Computed values

When La3InO (Pm-3m) at ambient pressure is measured, a = 5.19 Å (powder). According to r²SCAN, antiperovskite La3InO (Pm-3m) (at p = 1.5 GPa) has a unit-cell parameter a of 5.051 Å, a crystallographic density Dx of 7.054 g/cm^3, a mean distance to the closest neighbouring atom of 2.735 Å, a shortest O–X distance (X in the first shell) of 2.526 Å, a longest center-to-vertex distance in the O coordination polyhedron of 2.526 Å and a volumetric change of -2.020 %.